DFT results

PBE run on Sr2BiNbO6 [Amm2] finished: formation energy = -2.42 eV/atom
LDA run on Fe₂Lu [Fd-3m] finished: magnetization M = 0.86 μ_B/atom; vs measured: saturation moment per atom 0.99 μB (4.2 K, saturation magnetization)
SCAN run on Zr₃HfO₈ [P-42m], +1% biaxial strain in the (001) plane finished: computed smallest direct gap = 4.563 eV
r²SCAN run on zirconium disulfide (ZrS₂), two-dimensional crystal finished: frequency of the lowest Γ-point optical mode (negative values denote imaginary frequencies) = 157.3 1/cm
PBE run on CdLuGe [P6₃mc] finished: density of states within about 0.2 eV of the Fermi energy = 0.363 states/eV per atom
PET-OMAD-S+D3(BJ) (machine-learned potential) run on WMoS2Se2 [P-6m2], -1.5% biaxial strain in the (0001) plane finished: total energy per atom referenced to zero strain = 6.946 meV/atom, average in-plane stress (σ_xx + σ_yy)/2 (tensile > 0) = -4.362 GPa
PBEsol run on NbTa₃O₁₀ [Amm2], -1.6% biaxial strain in the (001) plane finished: computed smallest direct gap = 2.909 eV
vdW-DF-cx run on SnGeO₂ [Cmc2₁] finished: conduction-band effective mass = 0.32 m_0
PBEsol run on ScSbSeTe₂, two-dimensional crystal finished: computed smallest direct gap = 0.884 eV
PET-OMAD-S (machine-learned potential) run on Ga₄B₃P₇ [Cm], +3% uniaxial strain along [001], other dimensions held finished: total energy per atom referenced to zero strain = 9.935 meV/atom, axial stress under uniaxial loading (tensile positive) = 6.374 GPa
PBEsol run on Ti₂CaBaO₆ [Imm2], on the lattice of BaSrTi2O6 finished: average distance from each atom to its closest neighbor = 2.025 Å, mean Ca-site bond distance (CN = 12) = 2.815 Å
MACE-MPA-0 (machine-learned potential) run on FeRuTe₄ [P2/m], -1% uniaxial strain along [010] finished: frequency of the lowest Γ-point optical mode (negative values denote imaginary frequencies) = 90.97 1/cm
PBEsol run on MgScSe2I [P2/m], on the lattice of MgAlSe2I finished: Debye temperature derived from elastic moduli = 204.7 K
PBEsol run on Li₄GeCO₆ [C2], at 12 GPa finished: computed smallest direct gap = 4.644 eV
MACE-MPA-0 (machine-learned potential) run on Ag₂SiTe₃ [Cc] finished: bulk modulus = 35 GPa
PBEsol run on FeCuCl₄ [Cmmm] finished: atomic volume = 20.2 Å3/atom
PBEsol run on GaGd [Cmcm], +1% biaxial strain in the (001) plane finished: maximum first-shell bond length around gadolinium = 3.192 Å, out-of-plane strain ε_⊥ for the (001) orientation = -0.816 %
LDA run on AgInO2 [R-3m], on the lattice of NaInO2 finished: computed band gap = 0.00 eV; vs measured: unstrained AgInO2 (α, delafossite, R-3m): band gap 1.9 eV
vdW-DF-C09 run on NiMn [Amm2] finished: atomic volume = 10.6 Å3/atom; vs measured: NiMn (P4/mmm): volume 11.89 Å³/atom (diffraction)
PBEsol run on cubic GeTe [Fm-3m] finished: VRH Poisson's ratio = 0.179, aggregate compressional wave velocity V_P = 4.291 km/s, isotropic aggregate V_S = 2.682 km/s, Debye temperature derived from elastic moduli = 297.8 K; vs measured: GeTe (R3m): longitudinal speed of sound 3.437 km/s; GeTe (rhombohedral, R3m): Poisson's ratio 0.25 (ceramic, 300 K, derived from ultrasonic sound velocities), transverse speed of sound 1.959 km/s (ceramic, 300 K, ultrasonic flaw detector); GeTe (trigonal, distorted NaCl, R3m): Debye temperature 205 K (calorimetric, 3-D Debye fit to heat capacity, 50 K to room temperature)
rSCAN run on lanthanum lutetium oxide (LaLuO₃) [P3m1], on the lattice of LaScO3 finished: computed band gap = 4.68 eV; vs measured: LaLuO3 (Pnma): optical gap 5.6 eV (at an unstated temperature, on a single crystal)
PBE run on zinc-blende cadmium telluride finished: theoretical density = 5.499 g cm⁻³, average distance from each atom to its closest neighbor = 2.866 Å, a = 6.618 Å, closest interatomic contact involving cadmium = 2.866 Å; vs measured: density 5.87 g/cm³ (cubic, 300 K), a = 6.477 Å
r²SCAN run on LiMgCrF6 [P321] finished: magnetization M = 0.33 μ_B/atom
r²SCAN run on CSi₂O₆ [C2] (remark: doubtful: it includes the strain energy of another functional's geometry) finished: formation energy = -2.33 eV/atom
PBE+D3(BJ) run on W₃NbS₇Se [Pm], -2% uniaxial strain along [100] finished: a = 5.445 Å, cell parameter along the b axis = 3.222 Å, lattice parameter c = 12.08 Å, theoretical density = 7.426 g cm⁻³, average distance from each atom to its closest neighbor = 2.412 Å, distance from selenium to the closest atom in its first coordination shell = 2.523 Å
PET-MAD-S 1.6 (machine-learned potential) run on SiGe [Imm2], -0.8% uniaxial strain along [100] finished: total energy per atom referenced to zero strain = 0.539 meV/atom, axial stress under uniaxial loading (tensile positive) = -1.019 GPa
r2SCAN+rVV10 run on orthorhombic iron selenide [Cmme], +1.5% biaxial strain in the (001) plane finished: maximum spin magnetic moment on a single atom = 2.937 Bohr magnetons
PBEsol run on Si₂CGe [R3m] finished: formation energy = 0.33 eV/atom
PET-OMat-S (machine-learned potential) run on cuprite cuprous oxide, +2% uniaxial strain along [111] finished: frequency of the lowest Γ-point optical mode (negative values denote imaginary frequencies) = 58.96 1/cm
LDA run on Mo₂SrBaO₆ [Fm-3m] finished: density of states within about 0.2 eV of the Fermi energy = 0.349 states/eV per atom
PBEsol run on Pd2Si [Pnma] finished: bulk modulus = 199 GPa
PBEsol run on BiFeSrBaO₆ [F-43m], at 8 GPa (remark: not the ground state; doubtful) finished: density of states within about 0.2 eV of the Fermi energy = 0.235 states/eV per atom, spin polarization near E_F = -82.58 %